According to optB86b-vdW, Al5P2As2Sb (Cm, #8) (remark: doubtful) has an electron effective mass m* of 0.33 m₀.
At the vdW-DF2 level, the (100) face of La2YNi2B2N3 (I4/mmm, #139) (3.6 Å thick layer) shows a computed VBM–CBM gap of 0.00 eV.
At the r2SCAN level, Zn2SiGeP4 (I-4, #82) shows a unit-cell parameter a of 5.412 Å and a lattice constant c of 10.60 Å.
At the HSE06 level, the (100) face of RbCl2 (I4/mmm, #139) (6.7 Å thick layer) shows a computed direct gap Eg,dir of 3.096 eV.
According to PBEsol+U+SOC, the (100) face of PrRh2Si2 (I4/mmm, #139) (6.1 Å thick layer) (remark: doubtful: it includes the strain energy of another functional's geometry) has a γ_surf of 1.97 J m-2.
According to LDA, the (001) face of SrGeSe3 (C2/m, #12) (14.1 Å thick layer) has an electron affinity χ of 3.67 eV.
At the vdW-DF3-opt2 level, a cobalt atom occupying an iridium lattice site in Mg3Y3Ir2Al (P31m, #157) (site fraction 1/6) shows a density of states within about 0.4 eV of the Fermi energy of 0.658 states/eV per atom.
According to MEAM (force field), Co3Cu2 (R-3m, #166) has a cell volume per atom of 11.5 Å³ per atom.
At the HSE06 level, the (101) face of tetragonal LaNbO4 (4.9 Å thick layer) shows a computed VBM–CBM gap of 5.78 eV. In the lab, LaNbO4 (C2/c) shows an optical gap of 4.35 eV (from a fit that allows for excitons, at an unstated temperature, by diffuse reflectance, on a powder).
At the r2SCAN level, the (001) surface of Mg3PdAu (Cmcm) (9.4 Å film) shows a WF of 4.11 eV.
According to r²SCAN+D3(BJ)+SOC, the (010) face of Ta3Mo (P21/m, #11) (6.9 Å thick layer) has a WF of 4.80 eV.
According to r2SCAN, Rh substituting for Ni in Ni2GeO4 (Fd-3m) (1 in 8) has a net spin magnetisation per cell of 15 μB and a highest spin magnetic moment among all atomic sites of 1.681 μB.